formula, symmetry, system, lab value, functional, remark, cell volume per atom [A^3/atom]
monoclinic AuFeTe₂, #8, +3% uniaxial strain along [100], -, SevenNet-0 (machine-learned potential), -, 29
cubic DyRh₃C, #221, -, -, PBEsol, -, 14
rhombohedral Au₄Si₃, #166, -, -, PBE+D3, doubtful: it relaxed to a cell whose proportions differ from the given one's by over 8%, 18
rhombohedral BiTe, #166, +1.5% biaxial strain in the (0001) plane, unstrained BiTe (P-3m1): volume = 33.94 Å³/atom (diffraction), GFN1-xTB (tight binding), doubtful: it relaxed to a cell whose proportions differ from the given one's by over 8%, 28
monoclinic ordered GeS₀.₅Se₀.₅, #12, -, -, PBEsol, -, 20
trigonal GaAl₂As₃, #156, -, -, PET-MAD-S 1.6 (machine-learned potential), -, 23
monoclinic Na₄FeO₃, #9, +2% uniaxial strain along [001], unstrained Na4FeO3 (Cc): volume = 14.99 Å³/atom (diffraction), r²SCAN, -, 15
trigonal ZrPt₂Se₆, #164, +2.4% biaxial strain in the (0001) plane, -, GFN1-xTB (tight binding), doubtful: it relaxed to a cell whose proportions differ from the given one's by over 8%, 21
tetragonal ordered SnSe₀.₅Te₀.₅, #123, -, -, PET-OMat-S (machine-learned potential), -, 30
ilmenite-type ZnSnO₃, #148, +1% biaxial strain in the (10-10) plane, -, SevenNet-l3i5+D3(BJ) (machine-learned potential), -, 12
Al3As2Sb, I-4m2, -, -, LDA, -, 24
rhombohedral ordered Hf₀.₅Zr₀.₅O₂, #166, -, -, MACE-MPA-0 (machine-learned potential), -, 11
monoclinic Bi₄GaAlSb₆, #6, -, -, r²SCAN, -, 32
tetragonal TiSiC₂, #115, -, -, PET-OMat-S (machine-learned potential), -, 12
rhombohedral ordered Cd₀.₅Zn₀.₅Te, #160, -, -, PET-OMat-S (machine-learned potential), -, 33
monoclinic ordered TiS₀.₂₅Se₁.₇₅, #6, -, -, PBE+D3(BJ), -, 21